ClK2N3 (P4/mbm, #127) by DFT (r2SCAN) => calculated band gap 4.4 eV
VMo2Te6 (C2/m) by r2SCAN+rVV10 => magnetic moment 0.0 μB per atom
Br8CuGa2Rb (P-3, #147) by r2SCAN+rVV10 => mean Bader basin volume (Rb) 29.9 Å³, mean Bader basin volume (Cu) 13.1 Å³, mean Bader basin volume (Ga) 12.9 Å³, mean Bader basin volume (Br) 35.3 Å³
CdNa2Se4Sn (I-4, #82) by r2SCAN+rVV10 => nearest neighbours (Sn–Se) 2.53 Å, nearest neighbours (Cd–Se) 2.64 Å, nearest neighbours (Na–Se) 2.82 Å
C22H22CoN8O6S2 (P-1, #2) by r2SCAN+rVV10 shifted to the HSE06 gap => refractive index at 589 nm (at 46° from b) 1.65, refractive index at 589 nm (at 33° from a) 1.71, refractive index at 589 nm (at 13° from c) 1.77
KZn13 (Fm-3c, #226) by DFT (r2SCAN) => volume 16 Å³ per atom; vs experiment: volume = 16.94 Å³/atom (diffraction)
CPV3 (Pnma, #62) by DFT (r2SCAN) => states at the Fermi level 0.65 per eV per atom
Ga3Tb5 (I4/mcm, #140) by DFT (r2SCAN) => mean Bader charge (Tb) 1.18 e, mean Bader charge (Ga) -1.97 e
Br6Rb3Zn (Cmc21, #36) by r2SCAN+rVV10 => states at the Fermi level per eV per atom of its element (Zn 3d) 0.00, states at the Fermi level per eV per atom of its element (Br 4p) 0.089
NNbTi3 (C2/m, #12) by DFT (r2SCAN) => plasma frequency 2.65 eV, rms Fermi velocity 1.97 ×10⁵ m/s, resistivity times mean free path 15.3 ×10⁻¹⁶ Ω m², lowest plasma frequency 2.39 eV, highest plasma frequency 3.03 eV, resistivity times mean free path along best axis 12.1 ×10⁻¹⁶ Ω m²
As2O8Pb3 (R-3m, #166) by DFT (r2SCAN) => electron mass (in the ab plane) 0.59 m_e, electron mass (along c) 0.92 m_e
YNiSb2 (P4/nmm) by DFT (r2SCAN) => colour CIELAB (L*) 73, colour CIELAB (a*) 2, colour CIELAB (b*) -8, colour CIELAB (C*) 8
B2CaInO6 (R-3, #148) by DFT (r2SCAN) => quadrupole coupling size (In) 30.8 MHz, highest NQR line (In) 5.13 MHz, field gradient Vzz (B) 2.74 ×10²¹ V/m², field gradient's asymmetry (B) 0.00, quadrupole coupling size (B) 2.69 MHz, highest NQR line (B) 1.35 MHz
Al2MgSrZn (Imm2, #44) by DFT (r2SCAN) => resistivity times mean free path along worst axis 16.7 ×10⁻¹⁶ Ω m²
BiSe2Ti (C2/c, #15) by DFT (r2SCAN) => elastic constant (C11) 151 GPa, elastic constant (C12) 34.7 GPa, elastic constant (C13) 40.4 GPa, elastic constant (C22) 90.1 GPa, elastic constant (C23) 27.7 GPa, elastic constant (C33) 88.7 GPa
Rb5TaTl2As4 (Pnma) by r2SCAN+rVV10 shifted to the HSE06 gap => calculated onset above band gap 0.05 eV, onset of direct absorption at 10 per μm 2.20 eV, direct absorption at 589 nm 0.00 per μm, efficiency of an ideal solar cell 0.5 μm thick by direct absorption 19.4 %